First-principles data

| Compound | Symmetry | Case | Functional | Remark | Result | expt. |
|---|---|---|---|---|---|---|
| HfZrN2 | P-6m2 | - | DFT-LDA | doubtful | mean Fermi velocity 4.925 10⁵ m/s | - |
| trigonal Al2BiLaO6 | P-3m1 | - | GGA-PBE | - | computed band gap 2.2 eV | - |
| monoclinic GeN4SiSn | Cm | - | GGA-PBEsol | - | shortest distance from N to its first shell of neighbours 1.779 Å; longest distance from N to its first shell of neighbours 2.138 Å | - |
| CoCl2 | - | sheet | GGA-PBEsol | - | lattice constant a 3.421 Å; mean distance to the nearest neighbour 2.387 Å; height between the outermost atoms 2.680 Å | - |
| tetragonal ClLaO | P4/nmm | biaxial ε∥ = -3%, (001) plane | CHGNet 0.3.0+D3(BJ) (machine-learned potential) | - | volume 19 Å³/atom | unstrained ClLaO (P4/nmm): volume 19.46 Å³/atom (diffraction) |
| cubic MgW2 | Fd-3m | - | GGA-PBE | without LO-TO splitting | highest zone-center phonon 227 cm-1 | - |
| MnS | P63/mmc | - | GGA-PBE | doubtful | density of states within about 0.2 eV of the Fermi level 0.067 states/eV per atom | - |
| Sr2TiMnO6 | P4/mmm | on the lattice of Ca2TiMnO6 | GGA-PBEsol | - | magnetic moment 0.3 μB/atom | - |
| hexagonal MoNbS8Ta2 | P-6m2 | - | PBE+D3(BJ) | - | volume 18 Å³/atom | - |
| monoclinic Fe2Li4O5 | C2/c | - | PBE+U | - | magnetic moment 0.0 μB/atom | - |
| monoclinic AgCuZr4 | C2/m | biaxial ε∥ = +0.75%, (010) plane | GGA-PBEsol | - | density of states within about 0.2 eV of the Fermi level 0.680 states/eV per atom; energy relative to the unstrained cell 1.153 meV/atom; mean in-plane stress, positive in tension 1.324 GPa | - |
| cubic CoO6Pb2Te | Fm-3m | biaxial ε∥ = +1%, (001) plane | PET-OMat-S (machine-learned potential) | not the ground state | energy relative to the unstrained cell 1.096 meV/atom; mean in-plane stress, positive in tension 1.386 GPa | - |